Computed values

We ran DFT-PBEsol on rutile SnO2 (P42/mnm) (-0.8% biaxial strain in the (001) plane) and found that its strain perpendicular to the (001) plane is 0.590 %.

We ran DFT-PBE on AuInO2 (P63/mmc) (remark: doubtful) and found that its DOS within ~0.2 eV of EF is 0.060 states/eV per atom.

We ran DFT-PBE on AgAl (I41/amd) and found that its calculated bandgap is 0.0 eV.

When GaAlP2 (P3m1) is calculated with SCAN, the volume per atom is 20 A^3/atom.

We ran DFT-PBE on Pt2Al3 (P-3m1) (+1% uniaxial strain along [0001]) and found that its volume per atom is 17 A^3/atom.

We ran DFT-PBEsol on AlBNAs (R3m) and found that its length of lattice vector a is 3.251 Å, its cell parameter along the c axis is 16.25 Å, its density ρ is 4.243 g/cm³, its mean nearest-neighbor separation is 1.791 Å, its minimum first-shell distance around N is 1.581 Å and its longest center-to-vertex distance in the N coordination polyhedron is 1.581 Å.

When TiTaN (P3m1) (on the lattice of TiWN) is calculated with DFT-PBEsol, the mean nearest-neighbor separation is 2.075 Å and the average distance from the Ta site to its 3 nearest neighbors is 2.129 Å.

We ran DFT-PBEsol on WZrTi2N2 (Amm2) and found that its formation energy from the elements is -1.1 eV per atom.

When AgInTe2 (I-42d) is calculated with DFT-PBEsol, the length of lattice vector a is 6.431 Å, the cell parameter along the c axis is 12.77 Å, the density ρ is 6.011 g/cm³ and the mean nearest-neighbor separation is 2.762 Å. Experimentally, AgInTe2 (I-42d) has a = 6.43, c = 12.64 Å (chalcopyrite, polycrystal, X-ray powder diffraction) and a density of 6.12 g/cm³ (chalcopyrite, X-ray).

When ordered Zn0.25Cd0.75Te (P-43m) is calculated with DFT-PBEsol, the density ρ is 5.822 g/cm³, the mean nearest-neighbor separation is 2.708 Å, the length of lattice vector a is 6.386 Å, the average distance between Cd and its 4 nearest neighbours is 2.806 Å and the average distance between Zn and its 4 nearest neighbours is 2.650 Å.

We ran DFT (LDA) on Pt (Fm-3m) (+1.2% biaxial strain in the (001) plane) and found that its DOS within ~0.2 eV of EF is 1.744 states/eV per atom, its average band velocity magnitude at EF is 4.406 10⁵ m/s, its directionally averaged bare plasma frequency is 8.953 eV, its Drude ħω_p (ab-plane component) is 8.941 eV, its c-axis Drude plasma frequency is 8.978 eV and its ρ × λ (directional average) is 3.448 10⁻¹⁶ Ω m². Experimentally, unstrained Pt (Fm-3m) has a plasma energy of 6.6 eV (300 K, infrared Drude fit), a plasma energy of 5.1 eV and a plasma energy of 5.15 eV (Drude fit by eye to infrared optical constants).

When pyrite-type OsS2 (Pa-3) is calculated with DFT-PBEsol, the GH is 148.5 GPa, the Young's modulus (Voigt–Reuss–Hill average) is 364.2 GPa, the elastic constant C11 is 499.1 GPa, the elastic constant C12 is 82.71 GPa, the elastic constant C44 is 118.2 GPa and the Poisson's ratio (Voigt–Reuss–Hill average) is 0.226.